[DFT-r2SCAN] monoclinic InAlTe3 (space group Cc): high-frequency dielectric constant ε∞ = 8.02, frequency of the lowest Γ-point optical mode = 35 1/cm, highest zone-centre vibrational frequency including the LO shift = 344 1/cm
[DFT-r2SCAN] tetragonal BaIn2Al2 (space group P4/nmm), no spin: ρ = 5.24 g/cm³, cohesion energy = 3.19 eV/atom, DOS at EF = 0.222 per eV per atom
[HSE06, on the structure from r2SCAN] Cs2Zn(N3)4 (space group Pca21): ε∞ (HSE06) = 2.60
[r2SCAN+rVV10] rhombohedral LiCaCl3 (space group R3c): ρ = 2.23 g/cm³, decomposition energy (negative if stable) = 20 meV/atom, cohesion energy = 4.07 eV/atom
[r2SCAN+rVV10] trigonal Ba2AcAu3Si3 (space group P3m1): formation energy per atom = -0.74 eV/atom
[PBEsol, harmonic] orthorhombic La2NiN (space group Cmcm): minimum PBEsol ω_opt at Γ (< 0 if imaginary) = 59 1/cm, highest Γ-point phonon frequency without LO-TO splitting (PBEsol) = 338 1/cm, PBEsol-calculated frequency of the lowest-lying cell-doubling phonon (negative for an unstable mode) = 29 1/cm, largest imaginary phonon frequency from PBEsol (shown as negative, 0 if none) = 0 1/cm, PBEsol highest phonon frequency ω_max = 364 1/cm, PBEsol mean phonon frequency ⟨ω⟩ = 154 1/cm
[r2SCAN with independent particles and r2SCAN's gap, where absorption reaches 1 per μm] monoclinic Ba2AuO3 (space group C2/m) (remark: by direct transitions alone, 0.13 eV above the indirect gap): photon energy at which the absorption coefficient reaches 1 μm⁻¹ = 2.20 eV
[DFT-HSE06] cubic BaSrCaMoO6 (space group F-43m): theoretical smallest direct gap = 3.58 eV, ρ = 5.30 g/cm³, decomposition energy (negative if stable) = 37 meV/atom
[DD-r2SCANH with spin-orbit coupling] triclinic Sr(HF)2(HF2)F (space group P1): offset of the lowest direct gap above the band gap computed with DD-r²SCANH = 0.00 eV
[r2SCAN+rVV10] orthorhombic TiCuGaSi (space group Pmmm): decomposition energy (negative if stable) = 86 meV/atom, DOS at EF = 0.28 per eV per atom
[DFT-r2SCAN] rhombohedral Ac2MgZrO6 (space group R-3): mean atomic volume = 13.8 Å^3/atom
[DFT-PBEsol] WCrCo2B2 (space group Pmn21), wavelength: 450, thickness: 10: plasma energy (minimum over polarisation directions) = 1.66 eV, intermediate-to-maximum principal plasma frequency ratio = 0.87, R at 450 nm = 57 %, plasmonic quality factor −ε1/ε2 at 450 nm = 0.10, L* = 82, color coordinate a* = 1
[DFT-HSE06] cubic KSrBiZrO6 (space group F-43m): mean atomic volume = 14.1 Å^3/atom
[DFT-r2SCAN] orthorhombic Ti3Ru2CuSb3 (space group Imm2), temperature: 300: κL along the highest-κ direction at 300 K (r2SCAN, BTE) = 12.79 W/m·K, worst-direction phonon thermal conductivity kph at 300 K (Boltzmann transport, r2SCAN) = 11.19 W/m·K, lattice thermal conductivity anisotropy ratio κ_max/κ_min at 300 K (BTE, r2SCAN) = 1.14, average lattice thermal conductivity κL at 300 K without isotope scattering (Boltzmann transport equation, r2SCAN) = 12.15 W/m·K, mean ratio of phonon line width to phonon frequency at 300 K (DFT-BTE, r2SCAN) = 0.5 %, phonon mean free path at 50% cumulative lattice thermal conductivity at 300 K (BTE, r2SCAN) = 68.3 nm
[DFT-r2SCAN] trigonal Li2AgF3 (space group P-3m1): net magnetic moment μ = 0.00 μB/atom
[r2SCAN+rVV10] tetragonal PdO (space group P42/mmc): net magnetic moment μ = 0.00 μB/atom
[r2SCAN with independent particles and HSE06's gap] cubic In3TaTe4 (space group I-43m): theoretical maximum solar cell efficiency for a film 50 nm thick = 17.1 %
[r2SCAN+rVV10] hexagonal NiGa (space group P6/mmm): mean atomic volume = 13.7 Å^3/atom [experiment: NiGa (Pm-3m): volume 12.09 Å³/atom (diffraction)]
[r2SCAN+rVV10] orthorhombic Cs2BiCl3F2 (space group Cmcm): frequency of the lowest Γ-point optical mode = 18 1/cm, highest zone-centre vibrational frequency including the LO shift = 389 1/cm
[r2SCAN+rVV10] MgMoO4 (space group P2/c): formation energy per atom = -2.46 eV/atom [experiment: MgMoO4 (C2/m): formation enthalpy -1400 kJ/mol, or -2.419 eV/atom (298 K, Kubaschewski's thermochemical tables)]
[r2SCAN+rVV10] orthorhombic NaAlF4 (space group Cmcm): frequency of the lowest Γ-point optical mode = -21 1/cm, highest zone-centre vibrational frequency including the LO shift = 761 1/cm
[DFT-PBEsol] hexagonal KZn4SnAs2 (space group P-6m2): ρ(300 K) = 49.9 μΩ cm
[a learned potential, which relaxed it where DFT didn't] tetragonal BeP (space group I4/mmm): volume after relaxation with a machine-learning potential only = 15.20 Å^3/atom, ΔEf (MLIP-only relaxation) = -0.279 eV/atom, energy above the hull after geometry optimization with a machine-learning force field alone = 100 meV/atom
[PBEsol, from the optical spectrum] cubic LiSnSb (space group F-43m), wavelength: 300, thickness: 10: ωp,intra = 2.11 eV
[DFT-HSE06] LiAlF4 (space group P4/mmm): theoretical smallest direct gap = 8.50 eV
[r2SCAN+rVV10] ScAl3C3 (space group R3m): ρ = 3.31 g/cm³, cohesion energy = 5.99 eV/atom
[DFT-r2SCAN] tetragonal Ca3ScO3N (space group P4/mmm): theoretical smallest direct gap = 1.40 eV
[r2SCAN+rVV10] tetragonal RaPoO3 (space group I4/mcm): mean atomic volume = 17.3 Å^3/atom
[r2SCAN, of the electrons alone, at long wavelengths] trigonal Pd3P2S8 (space group P-3m1): refractive index anisotropy (Δn) = 0.051, optical index n = 2.540
[DFT-HSE06] monoclinic CaPbBr4 (space group P2_1/c): theoretical smallest direct gap = 3.79 eV
[DFT-HSE06] tetragonal YbAc2S4 (space group I-42d): theoretical smallest direct gap = 2.04 eV
[r2SCAN+rVV10] monoclinic LiPS4 (space group C2/m): formation energy per atom = -0.54 eV/atom